First-principles data

barium manganese antimonide (BaMnSb2) in Imm2, No. 44
functional: r²SCAN
largest atomic moment: 4.20 μB
magnetisation: 0.00 T
lead of parallel spins over the best other order: -304 meV per magnetic atom
lab value: BaMnSb2 (I4/mmm): ordered moment = 3.95 μB (for Mn, at 4 K, by neutron diffraction, on a single crystal)

RbFe2Se2S in Cmcm, No. 63
functional: r2SCAN+rVV10
largest atomic moment: 3.13 μB
magnetisation: 0.00 T
lead of parallel spins over the best other order: -528 meV per magnetic atom

Li2MnTeO6 in P-31c, No. 163
functional: PBE
largest atomic moment: 2.36 μB
magnetisation: 0.00 T
lead of parallel spins over the best other order: -12 meV per magnetic atom

cesium manganese fluoride (Cs2MnF5) in P4/mmm, No. 123
functional: r2SCAN+U
largest atomic moment: 3.29 μB
magnetisation: 0.00 T
lead of parallel spins over the best other order: -38 meV per magnetic atom

lithium nickel fluoride (Li5Ni2F12) in R3, No. 146
functional: r2SCAN+U
largest atomic moment: 2.23 μB
magnetisation: 0.19 T

GdCdAlTiO6 in Pc
functional: r2SCAN+U
remark: the magnetic order is undecided
largest atomic moment: 6.86 μB
magnetisation: 0.76 T
lead of parallel spins over the best other order: 0.0 meV per magnetic atom

europium cadmium phosphide (EuCd2P2) in P-3m1, No. 164
functional: r²SCAN
largest atomic moment: 6.83 μB
magnetisation: 0.70 T
size of the spin polarisation at Fermi level: 99 %
lead of parallel spins over the best other order: 2 meV per magnetic atom
lab value: saturation moment per atom = 1.38 μB (trigonal CaAl2Si2-type, 1.8 K, magnetometry)

CeAsS in P4/nmm, No. 129
functional: PBE
largest atomic moment: 0.64 μB
magnetisation: 0.12 T
size of the spin polarisation at Fermi level: 87 %
lead of parallel spins over the best other order: 0.0 meV per magnetic atom

silver technetium chloride (AgTcCl6) in C2, No. 5
functional: HSE06+D3
largest atomic moment: 1.90 μB
magnetisation: 0.13 T
lead of parallel spins over the best other order: 24 meV per magnetic atom

SrLaCoFeO6 in R3, No. 146
functional: r²SCAN
remark: the magnetic order is undecided
largest atomic moment: 3.54 μB
magnetisation: 0.62 T
size of the spin polarisation at Fermi level: 36 %

potassium titanium sulfide (KTiS2) in R-3m, No. 166
functional: r2SCAN+rVV10
remark: the magnetic order is undecided
largest atomic moment: 0.77 μB
magnetisation: 0.00 T
size of the spin polarisation at Fermi level: 0.0 %
lead of parallel spins over the best other order: -1.5 meV per magnetic atom

RbNiBr3 in Pm-3m
functional: r2SCAN+rVV10
largest atomic moment: 1.44 μB
magnetisation: 0.00 T
lead of parallel spins over the best other order: -255 meV per magnetic atom

magnesium iron oxide (MgFe2O4) in R3m, No. 160
functional: PBE
largest atomic moment: 3.60 μB
magnetisation: 0.00 T
size of the spin polarisation at Fermi level: 0.0 %
lead of parallel spins over the best other order: -67 meV per magnetic atom
lab value: MgFe2O4 (magnesioferrite, Fd-3m): saturation magnetisation = 0.138 T; MgFe2O4 (spinel, Fd-3m): ordered moment = 2.48 μB (for Fe, Fe3+ on octahedral B site, 14 mol% Mg on A sites, neutron diffraction)

MnRe2O8 in P-3m1
functional: r2SCAN+U
largest atomic moment: 4.21 μB
magnetisation: 0.00 T
lead of parallel spins over the best other order: -3 meV per magnetic atom

LiMn2N3 in P3112
functional: r²SCAN
largest atomic moment: 2.50 μB
magnetisation: 0.00 T
size of the spin polarisation at Fermi level: 0.0 %
lead of parallel spins over the best other order: -38.2 meV per magnetic atom

Cu3Mn2O4F2 in C2/m, No. 12
functional: r2SCAN+rVV10
largest atomic moment: 3.77 μB
magnetisation: 0.65 T
size of the spin polarisation at Fermi level: 100 %
lead of parallel spins over the best other order: 82 meV per magnetic atom